| Formula | Space group | Case | Theory | Remark | Result | experiment |
|---|---|---|---|---|---|---|
| Cd2SSe | P4/mmm | +1.6% uniaxial strain along [001] | PBEsol+D3 | - | energy relative to the unstrained cell 2.301 meV/atom; uniaxial stress, positive in tension 2.033 GPa | - |
| γ-TiFeH2 | Cmmm, orthorhombic | (001) biaxial strain, ε = -2.4% | MS2 | - | net moment 0.43 μB/atom | - |
| Pb2TiTaO6 | P4/mmm, tetragonal | - | MACE-MPA-0 (machine-learned potential) | - | bulk modulus 158 GPa | - |
| BiAlO3 | R-3c | - | PBE+D3 | - | hole mass (harmonic mean over directions) 1.026 m_e | - |
| GeCSi10 | Cm, monoclinic | +3.38% shear deformation between [010] and [001] | DFT-LDA | - | energy relative to the unstrained cell 3.485 meV/atom; shear stress 1.832 GPa | - |
| SrV2Al2O7 | P1, triclinic | - | r2SCAN meta-GGA | - | computed gap between filled and empty bands at the mesh's k-points, which can be wider than the band gap (0 if under 0.1 eV) 1.06 eV | - |
| Ta3WSe8 | Cmmm, orthorhombic | - | PET-OMAD-S (machine-learned potential) | - | volume 22.1 Å³/atom | - |
| WMo3O8 | P-6m2, hexagonal | uniaxially strained by -1% along [1-100] | rev-vdW-DF2 | - | volume 11.4 Å³/atom | - |
| SnSiGe2 | P3m1, trigonal | (0001) biaxial strain, ε = -1.6% | GFN1-xTB (tight binding) | - | energy relative to the unstrained cell 5.044 meV/atom; mean in-plane stress, positive in tension -1.927 GPa | - |
| PtSSe | P3m1, trigonal | ordered P3m1 structure with 25% unlike-atom pairs | MACE-MPA-0 (machine-learned potential) | doubtful: it includes the strain energy of another functional's geometry | energy of formation -0.30 eV/atom | - |
| GeBi3SbTe7 | P3m1 | - | DFT-LDA | doubtful: the gap is so narrow that the bands may be inverted | mean electron mass 0.11 m_e | - |
| In2AlGaAs3Sb | Amm2, orthorhombic | ordered Amm2 structure with 100% unlike-atom pairs | AM05 | doubtful: it includes the strain energy of another functional's geometry | energy relative to the Pmm2 order 9.173 meV/atom | - |
| Pd5RuGe3 | Amm2 | - | WC | - | volume 15.0 Å³/atom | - |
| NaS2 | P-3m1 | - | PBE+D3(BJ) | - | energy of formation 0.07 eV/atom | NaS2 (I-42d): formation enthalpy = -49.2 kcal/mol (298 K) |
| B1 CrN | - | - | GGA-PBE | not the ground state | density of states within about 0.2 eV of the Fermi level 1.172 states/eV per atom; mean Fermi velocity 2.143 10⁵ m/s; spin polarisation near the Fermi level 71.31 %; largest spin moment on one atom 2.294 μB | ordered moment = 2.4 μB (for Cr, in the orthorhombic phase below the Néel point, by neutron diffraction) |
| zinc-blende CdSe | - | uniaxially strained by -0.5% along [110] | DFT-LDA | - | volume 27.2 Å³/atom | unstrained CdSe (P63mc): volume = 28.05 Å³/atom (diffraction) |
| Mg3RhFeO6 | C2/c, monoclinic | - | PBE+U | - | volume 11.3 Å³/atom | - |
| SnGe2SiO8 | Imm2, orthorhombic | - | mBJ | - | hole mass (harmonic mean over directions) 1.652 m_e | - |
| Cu4In3ScO8 | C2/m, monoclinic | - | GGA-PBEsol | - | energy of formation -1.49 eV/atom | - |
| SrCaS2 | P4/mmm, tetragonal | - | r2SCAN meta-GGA | - | bulk modulus 56 GPa | - |
| Hf4ZrN5 | R-3m | at 9 GPa | rev-vdW-DF2 | - | volume 11.2 Å³/atom | - |
| CaCd2P2 | P-3m1, trigonal | at a pressure of 1.5 GPa | GGA-PBEsol | - | change in volume -2.235 % | - |
| 51R-SiC | - | - | r2SCAN+D4 | - | volume 10.3 Å³/atom | volume = 10.34 Å³/atom (51-layer polytype, diffraction) |
| RuCo | R-3m, rhombohedral | - | GGA-PBE | not the ground state | density 10.72 g/cm³; mean distance to the nearest neighbour 2.581 Å; lattice constant a 2.614 Å; lattice constant c 12.56 Å; mean distance from the Ru site to its 12 nearest neighbours 2.598 Å | - |